compound  symmetry  method  result  measured
NbCo3Al2  P4/mmm  SevenNet-0 (machine-learned potential)  elastic constant C44 59.12 GPa; Poisson's ratio (Hill average) 0.405; longitudinal speed of sound in a polycrystal 5.960 km/s; transverse speed of sound in a polycrystal 2.384 km/s; elastic Debye temperature 344.8 K  -
Hf2MoAu  P4/mmm, no. 123  PET-MAD-S 1.6 (machine-learned potential)  elastic constant C44 61.90 GPa; Poisson's ratio (Hill average) 0.322; longitudinal speed of sound in a polycrystal 3.855 km/s; transverse speed of sound in a polycrystal 1.975 km/s; elastic Debye temperature 248.0 K  -
Cs2SiH6  Fm-3m, no. 225  GGA-PBEsol  elastic constant C44 9.93 GPa; Poisson's ratio (Hill average) 0.283; longitudinal speed of sound in a polycrystal 3.015 km/s; transverse speed of sound in a polycrystal 1.657 km/s; elastic Debye temperature 217.9 K  -
Ti3AlCN  P-3m1, no. 164  PET-OMAD-S (machine-learned potential)  elastic constant C44 122.6 GPa; Poisson's ratio (Hill average) 0.209; longitudinal speed of sound in a polycrystal 8.321 km/s; transverse speed of sound in a polycrystal 5.045 km/s; elastic Debye temperature 723.9 K  Ti3AlCN (312 MAX phase, P63/mmc): Poisson's ratio 0.21, Debye temperature 795 K (from elastic constants); Ti3AlCN (alloy, P63/mmc): longitudinal speed of sound 9.092 km/s (99% dense, resonant ultrasound spectroscopy), transverse speed of sound 5.514 km/s (99% dense, resonant ultrasound spectroscopy)
BaMgSe2  P63/mmc  MACE-MPA-0 (machine-learned potential)  elastic constant C44 24.80 GPa; Poisson's ratio (Hill average) 0.314; longitudinal speed of sound in a polycrystal 4.032 km/s; transverse speed of sound in a polycrystal 2.099 km/s; elastic Debye temperature 229.7 K  -
Mg2Pb3S3Se2  R-3m, no. 166  PET-MAD-S 1.6 (machine-learned potential)  elastic constant C44 39.39 GPa; Poisson's ratio (Hill average) 0.279; longitudinal speed of sound in a polycrystal 3.942 km/s; transverse speed of sound in a polycrystal 2.183 km/s; elastic Debye temperature 250.5 K  -
PdCuSb2  P-3m1, no. 164  PET-OMAD-S (machine-learned potential)  elastic constant C44 35.08 GPa; Poisson's ratio (Hill average) 0.361; longitudinal speed of sound in a polycrystal 3.934 km/s; transverse speed of sound in a polycrystal 1.835 km/s; elastic Debye temperature 228.4 K  -
magnesium scandium selenide  I-42m, no. 121  MACE-MPA-0+D3(BJ) (machine-learned potential)  elastic constant C44 15.34 GPa; Poisson's ratio (Hill average) 0.340  -
Zr2ZnN  R-3m, no. 166  PET-OMat-S (machine-learned potential)  elastic constant C44 73.26 GPa; Poisson's ratio (Hill average) 0.247; longitudinal speed of sound in a polycrystal 5.639 km/s; transverse speed of sound in a polycrystal 3.268 km/s; elastic Debye temperature 426.2 K  -
LaZnGa  P4/nmm, no. 129  PET-OMAD-S (machine-learned potential)  elastic constant C44 12.20 GPa; Poisson's ratio (Hill average) 0.319; longitudinal speed of sound in a polycrystal 3.763 km/s; transverse speed of sound in a polycrystal 1.940 km/s; elastic Debye temperature 230.6 K  -
CaMgZnWO6  R3, no. 146  PET-OMAD-S (machine-learned potential)  elastic constant C44 38.88 GPa; highest zone-centre vibration of the computed cell 774.3 cm⁻¹; energy of mixing from CaZn2WO6 and CaMg2WO6 in the R3 structure 9.764 meV/atom; Poisson's ratio (Hill average) 0.334; longitudinal speed of sound in a polycrystal 5.895 km/s; transverse speed of sound in a polycrystal 2.945 km/s  -
Ti2NiSi2  P4/mbm, no. 127  PET-OMat-S (machine-learned potential)  elastic constant C44 124.0 GPa; Poisson's ratio (Hill average) 0.237; longitudinal speed of sound in a polycrystal 7.500 km/s; transverse speed of sound in a polycrystal 4.401 km/s; elastic Debye temperature 603.0 K  -